Computed values

We ran HSE06 on bismuth arsenate in P2₁/m, monoclinic and found that its theoretical band-gap energy is 4.85 eV.
When CuHfKSe₃ in Cmcm, orthorhombic is calculated with HSE06, the theoretical band-gap energy is 1.17 eV. Experimentally, CuHfKSe3 (P21/m) has a band gap of 1.3 eV (powder, diffuse reflectance).
When TaIrSn in F-43m is calculated with HSE06, the theoretical band-gap energy is 1.61 eV. As measured, TaIrSn (F-43m) has an optical gap of 2.4 eV (diffuse reflectance).
When Sr4PdSe3 in Pm-3m is calculated with G0W0 with spin-orbit coupling, the theoretical band-gap energy is 3.11 eV.
We ran HSE06 on AgAs₄InSi₂ in I-4, tetragonal and found that its theoretical band-gap energy is 0.90 eV.
We ran r2SCAN+rVV10 on K₃Mg₂O₆Sb in C2/m, monoclinic and found that its theoretical band-gap energy is 4.02 eV.
When Ga₄S₈Si in F-43m, cubic is calculated with HSE06, the theoretical band-gap energy is 1.35 eV.
When CaHNaO in Pm, monoclinic (start: r²SCAN) is calculated with GW (G0W0@r2SCAN), the theoretical band-gap energy is 6.38 eV.
When Mo₇Ni₅O₂₆ in P2, monoclinic is calculated with r2SCANh, the theoretical band-gap energy is 3.12 eV.
We ran HSE06 on CuMg₂NiZn₂ in C2/m, monoclinic and found that its theoretical band-gap energy is 0.00 eV.
We ran HSE06 on Mg₄Nb₂O₉ in P-3c1, trigonal and found that its theoretical band-gap energy is 5.27 eV.
When Cu₂Nb₂O₂Rb₃Te₆Tl in P2₁, monoclinic is calculated with HSEsol, the theoretical band-gap energy is 2.07 eV.
When Al₃O₆Ru in R3, rhombohedral is calculated with r²SCAN, the theoretical band-gap energy is 0.54 eV.
When Ag₂CaTe₂ in P-3m1, trigonal is calculated with HSEsol, the theoretical band-gap energy is 1.78 eV.
We ran HSE06 on ordered Ba₀.₅Sr₀.₅O₂ in P4/mmm, tetragonal and found that its theoretical band-gap energy is 4.17 eV.
We ran r²SCAN on FeNbSn in F-43m, cubic and found that its theoretical band-gap energy is 0.00 eV.
We ran HSE06 on InLiMg₂Te₄ in Pmn2₁, orthorhombic and found that its theoretical band-gap energy is 2.63 eV.
When ordered Mg₀.₇₅Cd₀.₂₅Se in Pmn2₁, orthorhombic is calculated with HSE06+D3, the theoretical band-gap energy is 3.27 eV.
We ran r²SCAN on Se₄SiY₅ in Immm, orthorhombic and found that its theoretical band-gap energy is 0.00 eV.
When stishovite (silica) is calculated with HSE06, the theoretical band-gap energy is 7.66 eV. Measurements on SiO2 (P42/mnm) find an optical gap of 8.75 eV (single crystal, 290 K, optical absorption threshold).
When InS₂Y in R-3m, rhombohedral is calculated with r²SCAN, the theoretical band-gap energy is 1.28 eV.
We ran DD-r2SCANH with r2SCAN's spin-orbit coupling on Cu₃I₃P₄S₃ in Pnma, orthorhombic and found that its theoretical band-gap energy is 2.73 eV.
We ran r²SCAN on ThMnAs2 in P-3m1 and found that its theoretical band-gap energy is 0.00 eV.
When Zn2Ta2NF11 in C2/c is calculated with HSE06, the theoretical band-gap energy is 4.98 eV.